Calculated properties

According to r2SCAN meta-GGA, Rh4Ni3PtGe4 (P-43m, No. 215) (P = 6 GPa) has a DOS within ~0.4 eV of EF of 0.419 states/eV per atom.
According to r²SCAN+SOC, K4In4As3P (P1, No. 1) has a hole conductivity effective mass (directional harmonic mean) of 0.824 mₑ.
At the r²SCAN+D3(BJ)-ATM level, In2BAl5N8 (Cm) (remark: doubtful: it includes the strain energy of another functional's geometry) shows an enthalpy of formation of -1.01 eV/atom.
At the GGA-PBEsol level, Ag2CdSnSTe3 (Cc, No. 9) shows an enthalpy of formation of -0.19 eV/atom.
At the mBEEF level, SnCd2STe2 (P-3m1, No. 164) (remark: doubtful: it includes the strain energy of another functional's geometry) shows an enthalpy of formation of -0.32 eV/atom.
At the r²SCAN+rVV10 level, Ag3SCl2 (Immm, No. 71) shows a DOS within ~0.2 eV of EF of 0.364 states/eV per atom.
According to vdW-DF-cx, 3R-NbS2 (R3m) has a DOS within ~0.2 eV of EF of 0.928 states/eV per atom and a mean Fermi velocity ⟨vF⟩ of 2.326 10⁵ m/s.
According to r2SCAN meta-GGA, Zr6GaP2 (P-62m, No. 189) (-1.5% equibiaxial strain in (0001)) has a unit-cell edge length a of 7.152 Å, a c-axis length of 3.869 Å, a mass density of 6.579 g/cm^3, an avg. NN distance rNN of 2.750 Å, a distance from gallium to the closest atom in its first coordination shell of 2.667 Å and a maximum first-shell bond length around gallium of 2.962 Å.
At the HSE06 hybrid DFT level, TaVW2 (Fm-3m, No. 225) shows a mean atomic volume of 15.6 Å3/atom.
At the PET-OMat-S (machine-learned potential) level, La3Co2Zn2 (C2/m, No. 12) shows an enthalpy of formation of -0.22 eV/atom.
According to r2SCAN meta-GGA, GaAlBAs3 (Cm) has a longitudinal sound speed in the polycrystalline material of 5.990 km s⁻¹, a transverse elastic wave velocity in the polycrystal of 3.587 km s⁻¹ and a θD from the mean sound velocity of 438.9 K.
At the N12 level, PtSi (C2/m) shows a mean atomic volume of 15.2 Å3/atom. In experiments on PtSi (Pnma), the volume is 14.79 Å³/atom (diffraction).
According to HSE06 hybrid DFT, HfZrIr2Co2In2 (P-4m2) (-1.6% biaxial strain in the (001) plane) has a DOS within ~0.2 eV of EF of 0.249 states/eV per atom, a spin polarization P close to the Fermi level of 86.38 % and a highest spin magnetic moment among all atomic sites of 1.620 μB.
At the r²SCAN+D3(BJ) level, SbSe (Imm2) (-3% biaxial strain in the (010) plane) shows a mean atomic volume of 27.6 Å3/atom.
At the HSE06+D3(BJ) level, Ga2As2Se3Te3 (P2/m, No. 10) shows a DOS within ~0.2 eV of EF of 0.191 states/eV per atom.
According to GGA-PBEsol, RbCoO6Cl (P312, No. 149) has a calculated energy band gap of 0.00 eV.
At the TM level, TaAl5 (R32) shows a mean atomic volume of 15.8 Å3/atom.
According to rVV10, C2N2Te4 (P2_1/c, No. 14) has a bulk elastic modulus of 11 GPa.
At the GGA-PBEsol level, Hf3ZrIn2C2 (P-6m2) shows a DOS within ~0.4 eV of EF of 0.305 states/eV per atom and an energy relative to the P3m1 ordering of 0.118 meV atom⁻¹.
At the GGA-PBEsol level, rock-salt gallium telluride ([001] axis strained uniaxially by +1.5%) shows a mean atomic volume of 24.6 Å3/atom. In experiments on unstrained GaTe (C2/m), the volume is 29.94 Å³/atom (diffraction).
At the MACE-MPA-0 (machine-learned potential) level, Ni5Si (P-62m, No. 189) (remark: without LO-TO splitting) shows a highest optical phonon frequency at Γ of 308 cm^-1.
According to DFT-LDA, Cs3CuGe4 (Pmmn, No. 59) has a calculated minimum direct band gap of 1.018 eV.
According to PBEsol+SOC, MoSeTe (P3m1, No. 156) (using the MnSeTe cell parameters) has a DOS within ~0.2 eV of EF of 0.632 states/eV per atom.
According to GGA-PBEsol, zirconium diselenide (Pca2_1, No. 29) has a mean atomic volume of 22.5 Å3/atom.
According to GGA-PBEsol, BaRh2S6 (P-31m) (remark: without LO-TO splitting) has a highest optical phonon frequency at Γ of 294 cm^-1.
At the r²SCAN-L level, Ga6AsSb5 (C222) (remark: doubtful: it includes the strain energy of another functional's geometry) shows an enthalpy of formation of -0.24 eV/atom.
According to r2SCAN meta-GGA, MnW5 (Cmmm, No. 65) (FM spin arrangement) has a DOS within ~0.4 eV of EF of 0.601 states/eV per atom, a spin polarization P close to the Fermi level of 35.63 % and a highest spin magnetic moment among all atomic sites of 2.688 μB.
At the HSE06 hybrid DFT level, SrCuTeO6 (P312, No. 149) shows a magnetic moment of 0.11 μB per atom.
At the SOGGA11 level, CuAuSn (R-3m) (on the lattice of CuInSn) shows a DOS within ~0.2 eV of EF of 0.424 states/eV per atom.
According to PET-OMAD-S (machine-learned potential), SrZn3Ga (I4mm, No. 107) (+0.75% equibiaxial strain in (110)) has a strain energy of 0.558 meV atom⁻¹ and an average in-plane stress (tensile positive) of 0.607 GPa.
According to r2SCAN meta-GGA, CaIn4As2 (C2/m) has a mass density of 5.960 g/cm^3, an avg. NN distance rNN of 2.841 Å, a unit-cell edge length a of 12.04 Å, a b lattice parameter of 3.914 Å, a c-axis length of 9.016 Å and a conventional unit cell angle β of 121.6 °.
According to HLE17, CsCl3 (R-3m) has a CBM effective mass of 2.62 mₑ.